Within r2SCAN, EuPtAl2 (space group Cmcm) is found to have a largest atomic moment of 6.77 μB, a magnetisation of 0.00 T, a size of the spin polarisation at Fermi level of 0.0 % and a lead of parallel spins over the best other order of -4 meV per magnetic atom.
ThSeS (space group P-62m) was studied in r2SCAN+rVV10, where its volume equals 23.5 Å³/atom.
Within r2SCAN, Ti5CuSb3 (space group P6_3/mcm) is found to have a formation energy of -0.55 eV/atom.
Within r2SCAN, ScMgNi2Al4 (space group Amm2) is found to have a density of 3.91 g/cm³, an energy above competing phases of 29 meV/atom, a cohesive energy of 4.21 eV/atom and a states at Fermi level of 0.37 per eV per atom.
Within r2SCAN, Mo5As4 (space group I4/m) is found to have a shear modulus of 90 GPa and a Young's modulus of 229 GPa.
Within r2SCAN+U, orthorhombic GdVO3 is found to have a largest atomic moment of 6.84 μB and a magnetisation of 1.01 T.
Rb3PbSc2O4 (space group P1) was studied in r2SCAN+rVV10, where its bulk modulus equals 24 GPa.
Within r2SCAN+rVV10, K2TaCl7 (space group C2/c) is found to have a formation energy of -1.91 eV/atom.
Within r2SCAN, BaAgBi (space group P6_3/mmc) is found to have a density of 7.50 g/cm³, an energy above competing phases of -69 meV/atom, a cohesive energy of 3.19 eV/atom and a states at Fermi level of 0.00 per eV per atom.
Na2MgFeF6 (space group C2/m) was studied in HSE06, where its calculated band gap equals 3.84 eV.
Within the learned potential PET-OMat, at its own relaxed structure and not DFT's, Li3Pr2Mg5Bi6 (space group R3m) is found to have a volume in a learned potential, at its own relaxed structure of 28.87 Å³ per atom, a formation energy in a learned potential, at its own relaxed structures of -0.403 eV per atom and an energy above rivals in a learned potential, at its own relaxed structures of 82 meV per atom.
Nd2Rh3Ge5 (space group Ibam) was studied in PBE, where its formation energy equals -0.81 eV/atom.
SiHF3 (space group Pnma) was studied in r2SCAN+D4, where its formation energy equals -2.55 eV/atom.
FeB-type YCu (space group Pnma) was studied in the RPA on formation and cohesion (on PBEsol's orbitals), where its formation energy by the RPA equals -0.28 eV per atom and its cohesive energy by the RPA equals 3.90 eV per atom. In the lab, YCu (Pm-3m) shows a formation enthalpy of -39 kJ/mol.
BaMnPF (space group P4/nmm) was studied in r2SCAN, where its volume equals 20.7 Å³/atom. Experimentally, it has a volume of 20.75 Å³/atom (293 K, diffraction).
Within r2SCAN+U+rVV10, ZnMn2Cl6 (space group Pnnm) is found to have a magnetic moment of 0.00 μB/atom.
LiMnAs (space group P4/nmm) was studied in r2SCAN+rVV10, where its volume equals 17.9 Å³/atom. Experiment gives LiMnAs (P4/nmm) a volume of 18.72 Å³/atom (diffraction).
Within r2SCAN, Ba3MgSi2O8 (space group P-3m1) is found to have a formation energy of -3.22 eV/atom.
brownmillerite Ca2MnAlO5 was studied in PBE, where its largest atomic moment equals 2.97 μB, its magnetisation equals 0.00 T and its lead of parallel spins over the best other order equals -23 meV per magnetic atom.
CrPuS3 (space group Pnma) was studied in r2SCAN, where its magnetic moment equals 0.00 μB/atom.
Within PBE, Li2MnSnS4 (space group Pc) is found to have a density of 2.93 g/cm³, an energy above competing phases of -6 meV/atom and a cohesive energy of 3.67 eV/atom. As measured, it has a density of 2.981 g/cm³ (β, monoclinic, calculated from X-ray cell).
TlScO2 (space group R-3m) (no spin) was studied in r2SCAN+rVV10, where its shear modulus equals 51 GPa and its Young's modulus equals 133 GPa.
Nb4N5 (space group I4/m) was studied in PBE, where its bulk modulus equals 273 GPa.
AlGeS (space group R-3m) was studied in r2SCAN (remark: the crystal is unstable), where its energy to give off solid S equals 2.00 eV per S atom.
Within HSE06, TlCr5S8 (space group C2/m) is found to have a narrowing of the HSE06 gap on aligning the spins of 0.30 eV and a HSE06 gap with parallel spins of 1.55 eV.
Ba2PrBiO6 (space group P2_1/c) was studied in PBE, where its density equals 6.91 g/cm³ and its energy above competing phases equals -58 meV/atom.
Be2(BH4)F3 (space group P2_1/c) was studied in r2SCAN+rVV10, where its volume equals 9.8 Å³/atom.
Within HSE06, Cu2In2SiS6 (space group Cc) is found to have a calculated band gap of 1.80 eV.
Within r2SCAN+U, Na4Fe3F12 (space group P1) is found to have a calculated band gap of 1.21 eV.
Within r2SCAN+rVV10, Bi2InSe4Cl (space group C2/m) is found to have a density of 7.02 g/cm³ and a cohesive energy of 3.15 eV/atom.
HfBrCl2 (space group Amm2) was studied in HSE06 with spin-orbit coupling, where its calculated band gap equals 0.69 eV.
tetragonal TlInSe2 was studied in HSEsol, where its magnetic moment equals 0.00 μB/atom.